Computed values

We ran vdW-DF-cx on monoclinic C4H12Al2B12Cl12 (No. 14) (under 3 GPa pressure) and found that its volume is 12.7 Å³ per atom. Experimentally, C4H12Al2B12Cl12 (P21/c) at ambient pressure has a volume of 15.47 Å³/atom (100 K, diffraction).

When monoclinic Cu3AsSeS3 (No. 8) is calculated with LDA, the density of states within about 0.4 eV of the Fermi level is 0.274 states/eV per atom.

We ran r²SCAN on cubic cesium lead bromide (No. 221) and found that its hole mass (harmonic mean over directions) is 0.178 m_e. In experiments on CsPbBr3 (Pnma), the hole mass is 0.24 m_e (single crystal, angle-resolved photoelectron spectroscopy).

We ran PBEsol on Fe3Zn (R-3m) and found that its calculated band gap is 0.00 eV.